crystal; symmetry; system; experiment; method; remark; result
ordered Sn0.5Ge0.5O2(1 0 0) surface; Cmmm, orthorhombic; 9.8 Å slab; -; vdW-DF-cx; -; ionisation energy 7.7 eV
MgZnO2; P3m1; (11-20) surface, 8.2 Å film; Mg0.5Zn0.5O (alloy): band gap = 4.5 eV (film); DFT-PBE; -; calculated Eg 2.1 eV
CuSn3O4; P4mm, tetragonal; point defect In_Cu, sublattice concentration 1/4; -; AM05; doubtful: it includes the strain energy of another functional's geometry; substitution energy E_sub -1.4 eV
NbSiAs(1 0 0) surface; P4/nmm, tetragonal; 10.5 Å slab; -; DFT-r2SCAN; -; work function φ 4.5 eV
Al3CrO6; R3, rhombohedral; -; -; DFT-PBE; -; "lattice parameter a 4.867 Å; lattice parameter c 13.25 Å"
MgZnSe2; R3m; (11-20) surface, 12.2 Å film; -; DFT-PBEsol; -; "average nearest-neighbor distance 2.445 Å; film thickness (nucleus to nucleus) 10.80 Å; shortest interatomic contact 2.371 Å"
WC-type MoP(11-20) surface; -; 6.4 Å slab; -; DFT-PBEsol; -; "average nearest-neighbor distance 2.392 Å; film thickness (nucleus to nucleus) 5.051 Å; shortest interatomic contact 2.359 Å"
rock-salt InN(0 0 1) surface; -; 11.8 Å slab; -; DFT (LDA); doubtful: it includes the strain energy of another functional's geometry; surface formation energy 1.1 J m⁻²
rock-salt SnSe(0 0 1) surface; Fm-3m, cubic; 8.9 Å slab; -; DFT (LDA); -; surface formation energy 0.4 J m⁻²
Ge3Si2C; P3m1, trigonal; -; -; GFN1-xTB (tight binding); -; N(E) within ~0.4 eV of EF 0.145 states/eV per atom
Ni2Co(0001) surface; P-3m1, trigonal; 18.0 Å slab; -; DFT (LDA); -; surface formation energy 2.8 J m⁻²
ordered AlP0.25As0.5Sb0.25; Pm, monoclinic; point defect Te_Sb, sublattice concentration 1/4; -; AM05; doubtful: it includes the strain energy of another functional's geometry; substitution energy E_sub 0.4 eV
ScInO3(0 0 1) surface; C2/m, monoclinic; 13.1 Å slab; -; DFT-PBEsol; -; ionisation energy 6.5 eV
ordered W0.5Mo0.5N; P63/mmc, hexagonal; neutral point defect v_W, 32-site supercell, all Δμ = 0 relative to the elemental phases; -; DFT (LDA); doubtful: it includes the strain energy of another functional's geometry; E_form 1.4 eV
BiSbSeTe2; R3m, rhombohedral; 2D sheet, 1 monolayer; -; PBE+D3(BJ); -; energy of cleavage 0.5 J m⁻²
Zn7Mo; Fm-3m, cubic; point defect Li_Zn (next to 12 Zn), sublattice concentration 1/28; -; DFT-PBEsol; -; substitution energy E_sub -1.2 eV
Si4Ge3C; P-43m, cubic; point defect B_Si, sublattice concentration 1/16; -; DFT-PBE; -; "lattice parameter a 5.252 Å; average distance from the impurity site to its closest neighbour 1.744 Å; change in cell volume per atom -2.597 %"
NbPS; C2/m, monoclinic; -; NbPS (Immm): volume = 16.08 Å³/atom (diffraction); DFT-PBEsol; -; average volume per atom 16 Å³ per atom
half-Heusler PdScSb(1 1 0) surface; -; 4.4 Å slab; -; DFT-r2SCAN; -; surface formation energy 1.2 J m⁻²
ordered CdS0.5Te0.5(11-20) surface; P3m1, trigonal; 8.6 Å slab; -; DFT (LDA); -; "average nearest-neighbor distance 2.531 Å; film thickness (nucleus to nucleus) 7.462 Å; shortest interatomic contact 2.433 Å"
ordered ScGa0.5Al0.5O3; R3, rhombohedral; point defect Pb_Al, sublattice concentration 1/4; -; mBJ; -; "total spin moment ms of the cell 1 μB; largest on-site spin moment 0.289 μB"
BiSb5Te9; Cm, monoclinic; -; -; PET-MAD-S 1.6+D3(BJ) (machine-learned potential); -; average volume per atom 33 Å³ per atom
NbCrS4; Cm, monoclinic; 2D sheet, 1 monolayer; -; DFT-PBE; -; calculated Eg 0.0 eV
GaAlInP2As; Cm; Te substituting for P (next to 2 Al and 2 Ga), 1 in 12; -; DFT-r2SCAN; -; "lattice parameter a 17.56 Å; lattice parameter b 4.050 Å; lattice parameter c 8.146 Å; mean dopant–neighbour distance over the 4 closest atoms 2.740 Å; change in cell volume per atom 2.672 %"